First-principles data

Calculations on rock-salt scandium mononitride with PET-MAD-S 1.6 (machine-learned potential) yield a shear modulus (Hill average) of 171.0 GPa, a Young's modulus (Hill average) of 400.3 GPa, an elastic constant C11 of 423.4 GPa, an elastic constant C12 of 91.72 GPa, an elastic constant C44 of 174.6 GPa and a Poisson's ratio (Hill average) of 0.170. With PET-OMat-S (machine-learned potential), we obtain for Cd6Se2STe3 (space group P31m) a shear modulus (Hill average) of 13.62 GPa, a Young's modulus (Hill average) of 36.66 GPa, a highest zone-centre vibration of the computed cell of 244.2 cm⁻¹, an energy of mixing from Cd2STe and Cd2SeTe in the P3m1 structure of -0.991 meV/atom, a Poisson's ratio (Hill average) of 0.346 and a longitudinal speed of sound in a polycrystal of 3.294 km/s. With LDA, we obtain for zinc-blende SiGe a shear modulus (Hill average) of 62.56 GPa, a Young's modulus (Hill average) of 151.0 GPa, an elastic constant C11 of 148.9 GPa, an elastic constant C12 of 54.28 GPa and an elastic constant C44 of 75.43 GPa. With PET-MAD-S 1.6 (machine-learned potential), we obtain for In3AlSc6N10 (space group Pm) a shear modulus (Hill average) of 131.1 GPa, a Young's modulus (Hill average) of 322.7 GPa, a highest zone-centre vibration of the computed cell of 722.4 cm⁻¹, an energy of mixing from Sc3In2N5 and Sc3Al2N5 in the R-3m structure of 22.22 meV/atom, a Poisson's ratio (Hill average) of 0.231 and a longitudinal speed of sound in a polycrystal of 8.107 km/s. Calculations on Ni2CoFe2 (space group Imm2) with EAM (force field) yield a shear modulus (Hill average) of 52.74 GPa, a Young's modulus (Hill average) of 141.4 GPa, a highest zone-centre vibration of the computed cell of 288.1 cm⁻¹, a Poisson's ratio (Hill average) of 0.341, a longitudinal speed of sound in a polycrystal of 5.066 km/s and a transverse speed of sound in a polycrystal of 2.490 km/s. Calculations on NbTiHfN3 (space group I4mm) with PET-OMat-S (machine-learned potential) yield a shear modulus (Hill average) of 119.0 GPa, a Young's modulus (Hill average) of 309.8 GPa, an elastic constant C11 of 460.3 GPa, an elastic constant C12 of 230.4 GPa, an elastic constant C13 of 127.2 GPa and an elastic constant C33 of 456.1 GPa. With MACE-MPA-0 (machine-learned potential), we obtain for HfInCuO4 (space group Imma) (remark: doubtful: the cells may differ in a second way, such as a distortion that only some of them made, so their differences needn't come from the stated change) a shear modulus (Hill average) of 57.65 GPa, a Young's modulus (Hill average) of 150.2 GPa and a highest zone-centre vibration of the computed cell of 598.5 cm⁻¹. With rigid-ion Morse (force field), we obtain for GeSnSi2O8 (space group Pmmm) a shear modulus (Hill average) of 133.6 GPa, a Young's modulus (Hill average) of 345.3 GPa, a highest zone-centre vibration of the computed cell of 998.6 cm⁻¹ and an energy of mixing from GeSi3O8 and GeSn3O8 in the Pmmm structure of 63.35 meV/atom. With MACE-MPA-0+D3(BJ) (machine-learned potential), we obtain for Al3In3Sb2P2As2 (space group Cm) a shear modulus (Hill average) of 26.46 GPa, a Young's modulus (Hill average) of 70.11 GPa, a highest zone-centre vibration of the computed cell of 424.9 cm⁻¹, an energy of mixing from In3Al3P4As2 and In3Al3Sb4As2 in the Cm structure of -2.557 meV/atom, a Poisson's ratio (Hill average) of 0.325 and a Vickers hardness (empirical estimate) of 3.995 GPa. With PBE, we obtain for Ga2InSb3 (space group Imm2) (remark: doubtful) a shear modulus (Hill average) of 24.01 GPa, a Young's modulus (Hill average) of 60.47 GPa, a Poisson's ratio (Hill average) of 0.259, a Vickers hardness (empirical estimate) of 3.625 GPa, a longitudinal speed of sound in a polycrystal of 3.717 km/s and a transverse speed of sound in a polycrystal of 2.119 km/s. Calculations on Ga4Sb3As (space group P-43m) with PET-OMat-S (machine-learned potential) yield a shear modulus (Hill average) of 29.89 GPa, a Young's modulus (Hill average) of 74.05 GPa, an energy of mixing from GaSb and GaAs in the F-43m structure of 17.33 meV/atom, a Poisson's ratio (Hill average) of 0.238, a Vickers hardness (empirical estimate) of 4.514 GPa and a longitudinal speed of sound in a polycrystal of 4.070 km/s. With r²SCAN, we obtain for hexagonal diamond (carbon) a shear modulus (Hill average) of 554.0 GPa, a Young's modulus (Hill average) of 1179 GPa, an elastic constant C11 of 1244 GPa, an elastic constant C12 of 94.36 GPa, an elastic constant C13 of 7.34 GPa and an elastic constant C33 of 1352 GPa. Experimentally, C (diamond, Fd-3m) has a shear modulus of 532.6 GPa (single crystal, GHz-ultrasonic interferometry) and a Young's modulus of 1000 GPa. Calculations on Ga2In4P3Sb3 (space group Pmm2) with MACE-MPA-0 (machine-learned potential) yield a shear modulus (Hill average) of 23.09 GPa, a Young's modulus (Hill average) of 60.48 GPa, a Poisson's ratio (Hill average) of 0.310 and a Vickers hardness (empirical estimate) of 3.486 GPa. Calculations on InScN2 (space group P4/mmm) with r²SCAN yield a shear modulus (Hill average) of 126.5 GPa, a Young's modulus (Hill average) of 313.1 GPa, an energy of mixing from InN and ScN in the Fm-3m structure of 60.60 meV/atom, a Poisson's ratio (Hill average) of 0.237, a longitudinal speed of sound in a polycrystal of 7.556 km/s and a transverse speed of sound in a polycrystal of 4.435 km/s. With MACE-MPA-0 (machine-learned potential), we obtain for AlIn3CdMgO8 (space group R3m) a shear modulus (Hill average) of 54.39 GPa, a Young's modulus (Hill average) of 143.5 GPa, a highest zone-centre vibration of the computed cell of 620.9 cm⁻¹ and an energy of mixing from Mg2In3AlO8 and Cd2In3AlO8 in the R-3m structure of 9.738 meV/atom. With PET-OMat-S (machine-learned potential), we obtain for Fe5Co4Pt (space group P4/mmm) a shear modulus (Hill average) of 73.60 GPa, a Young's modulus (Hill average) of 194.4 GPa, an elastic constant C11 of 240.4 GPa, an elastic constant C12 of 140.1 GPa, an elastic constant C13 of 158.9 GPa and an elastic constant C33 of 231.5 GPa.